Calculated properties

Within DD-r²SCANH, CaFH₃K₂ [Immm] ((001) biaxial strain, ε = +1%) is found to have a computed smallest direct gap of 6.505 eV. InAl2BN4 [P-42m] (+3.6% uniaxial strain along [001]) was studied in vdW-DF-cx, where its computed smallest direct gap equals 2.301 eV. ScGaN2 [P4/nmm] (on the lattice of ScInN2) was studied in RS-DDH (remark: doubtful: a control may not isolate what it is meant to, or may not be quite as described), where its computed smallest direct gap equals 1.692 eV. LaY₃Pd₄O₁₀ (lanthanum yttrium palladium oxide) [Pm] ((001) biaxial strain, ε = -1.2%) was studied in HSE06, where its computed smallest direct gap equals 3.103 eV. Within r2SCAN, Li2InGaSe4 [I-4] is found to have a computed smallest direct gap of 2.386 eV. Mg2CuGaSe4 [I-42m] (+2.4% uniaxial strain along [110], other dimensions held) was studied in HISS+SOC, where its computed smallest direct gap equals 2.512 eV. ordered Ga₀.₂₅Al₀.₇₅N [P4̄m2] ((001) biaxial strain, ε = -3.6%) was studied in HSE06, where its computed smallest direct gap equals 4.782 eV. In experiments on Ga0.25Al0.75N (alloy, wurtzite, P63mc), the band gap is 5.25 eV (film, 300 K, deep-UV photoluminescence). Within r²SCAN+SOC, CuGeOP [R3m] is found to have a computed smallest direct gap of 0.533 eV. Al₃AsPSb [Cm] (shear strain of +4.5% between the [010] and [001] directions) was studied in HSE06, where its computed smallest direct gap equals 1.413 eV, its elastic strain energy equals 6.751 meV per atom and its shear stress component equals 1.995 GPa. Ba₂CaO₃S₃Zn₃ [R3] ((0001) in-plane biaxial strain of -4.5%, no out-of-plane cell relaxation) was studied in MS1, where its computed smallest direct gap equals 3.454 eV. Within HSE06, La4Se3O4 [Amm2] (-2.4% biaxial strain in the (010) plane) is found to have a computed smallest direct gap of 1.838 eV. In the lab, unstrained La4Se3O4 (Amm2) shows an optical gap of 1.9 eV (roughly, at an unstated temperature, by diffuse reflectance). post-perovskite CaO₃Sn (-1% strain applied along the [100] axis) was studied in GW (G₀W₀@PBEsol), where its computed smallest direct gap equals 4.363 eV.